At the r2SCAN meta-GGA level, tetragonal Ta4CoCu (No. 124) shows a shear modulus of 81.8 GPa, a modulus of elasticity of 218 GPa, a Poisson ratio of 0.33, a density of 15 g/cm3, a bulk modulus of 219 GPa and an A_U of 0.04.
According to r2SCAN meta-GGA, rhombohedral Hf4ZnC2N (No. 166) has an atomic volume of 14 Å³/atom.
At the r2SCAN meta-GGA level, LaRh5P2 (Immm) shows a ΔH_f of -0.9 eV atom⁻¹.
According to HSE06 hybrid DFT, Pb(NH3)2Br2 (C2/m) has a calculated E_g^dir of 4.24 eV, a calculated E_g (with SOC) of 3.55 eV and a calculated E_g^dir (with SOC) of 3.79 eV.
According to r2SCAN meta-GGA, orthorhombic Ni2Pt (No. 62) has a ħω_p of 5.44 eV, a root mean square (RMS) electron velocity on the Fermi surface of 4.56 ×10⁵ m/s, a resistivity–mean free path product (ρλ) of 9.26 ×10⁻¹⁶ Ω m², a smallest intraband plasma frequency of 4.63 eV, a maximum plasma frequency of 6.67 eV and a resistivity scaling figure of merit ρλ for the best axis of 6.10 ×10⁻¹⁶ Ω m².
According to HSE06 hybrid DFT, monoclinic K3MoO3(PO4) (No. 12) has a calculated E_g^dir of 4.90 eV and a calculated E_g (with SOC) of 4.89 eV.
At the r2SCAN meta-GGA level, hexagonal Nb2Fe3Ni (No. 194) shows a ħω_p of 1.97 eV, a root mean square (RMS) electron velocity on the Fermi surface of 1.44 ×10⁵ m/s, a resistivity–mean free path product (ρλ) of 20.5 ×10⁻¹⁶ Ω m², a smallest intraband plasma frequency of 1.21 eV, a maximum plasma frequency of 2.26 eV and a resistivity scaling figure of merit ρλ for the best axis of 16.3 ×10⁻¹⁶ Ω m².
At the GW (G₀W₀@r²SCAN) level, monoclinic tin niobate (SnNb2O6) (No. 15) shows a calculated E_g^dir of 3.20 eV, a quasiparticle renormalization factor Z at the VBM of 0.78, a renormalisation factor Z at the conduction-band minimum of 0.77, a calculated E_g (with SOC) of 3.07 eV and a calculated E_g^dir (with SOC) of 3.19 eV. In experiments on it, the optical gap is 2.33 eV (roughly, with about 2.45 eV in most powders from a flux, at an unstated temperature, by diffuse reflectance).
At the r²SCAN+U level, Na3Cr2VO6 (C2/m) shows a valence-band effective DOS at room temperature of 1e+20 cm⁻³, a ΔE to next VB (same spin) of 0.16 eV and an energy separation between the spin-up and spin-down valence-band maxima of 0.78 eV.
According to r2SCAN meta-GGA, Sr4MgGa3 (Pmm2) has a nearest-neighbour spacing d(Ga–Ga) of 2.60 Å, a minimum Mg–Ga interatomic distance of 2.77 Å, a minimum Sr–Ga interatomic distance of 3.34 Å and a minimum Sr–Mg interatomic distance of 3.52 Å.
According to r2SCAN meta-GGA, YPd3Cu8 (P3m1) has a density of electronic states at ε_F of 0.38 per eV per atom.
According to r2SCAN meta-GGA, hexagonal ZrAl2B6 (No. 191) has an Al quadrupolar coupling magnitude of 2.71 MHz, a highest Al NQR frequency of 0.812 MHz, an electric field gradient V_zz at B of 1.00 ×10²¹ V/m², a B quadrupolar asymmetry parameter η_Q of 0.82, a B quadrupolar coupling magnitude of 0.981 MHz and a highest B NQR frequency of 0.542 MHz.